Q: What does r2SCAN+SOC give for AuCuAl2Te4 in I-42m?
A: The computed minimum direct band gap is 0.661 eV.

Q: What does HSE06+D3(BJ) give for Sc4Se3SCl4 in Fmm2?
A: The computed minimum direct band gap is 2.425 eV.

Q: What does LDA give for TeS2 in R-3m (-2% biaxial strain in the (0001) plane)?
A: The computed minimum direct band gap is 0.662 eV.

Task: estimate the MS-PBEl result for CsRbHCl in R3m (+1.6% biaxial strain in the (0001) plane).
Answer: computed minimum direct band gap 4.114 eV

Task: estimate the PBEsol0+SOC result for RbCdInBr6 in P312.
Answer: computed minimum direct band gap 4.353 eV

Q: What does HSE06 give for Sc2OSeF2 in R-3m?
A: The computed minimum direct band gap is 2.946 eV.

Q: What does r2SCAN give for YAg2GaS4 in I-4?
A: The computed minimum direct band gap is 2.213 eV.

Q: What does evGW@r2SCAN give for CdSiBr6 in R-3?
A: The computed minimum direct band gap is 3.334 eV.

Task: estimate the MVS result for trigonal Se in P3121 (+2% uniaxial strain along [0001]).
Answer: computed minimum direct band gap 1.469 eV
Experimentally, unstrained Se (P3221) has a smallest direct gap of 1.95 eV (at an unstated temperature).

Q: What does PBEsol give for MgZnSe2 in P3m1?
A: The computed minimum direct band gap is 1.575 eV.

Q: What does LC-ωPBE give for Pb3Ge2S2Se3 in R3m?
A: The computed minimum direct band gap is 4.818 eV.

Q: What does HISS give for beta-Ag2CdI4 in I-42m (+1.2% biaxial strain in the (100) plane)?
A: The computed minimum direct band gap is 3.369 eV, the E_strain is 0.465 meV/atom and the average in-plane normal stress (+ tensile, − compressive) is 0.156 GPa.

Task: estimate the r2SCAN+D4 result for ordered BiSBr0.5I0.5 in Pmm2 (on the lattice of Lu2S2BrI).
Answer: computed minimum direct band gap 2.007 eV

Task: estimate the SCAN result for ordered In0.5Al0.5Cl3 in C2 (+1% biaxial strain in the (001) plane).
Answer: computed minimum direct band gap 4.453 eV

Q: What does HSE06 give for anatase TiO2 in I41/amd (+2% biaxial strain in the (100) plane, other dimensions held)?
A: The computed minimum direct band gap is 3.864 eV.
When unstrained TiO2 (anatase, I41/amd) is measured, the smallest direct gap is 3.5 eV.

Task: estimate the N12-SX result for ordered MgAl0.5Ga1.5O4 in R-3m.
Answer: computed minimum direct band gap 5.698 eV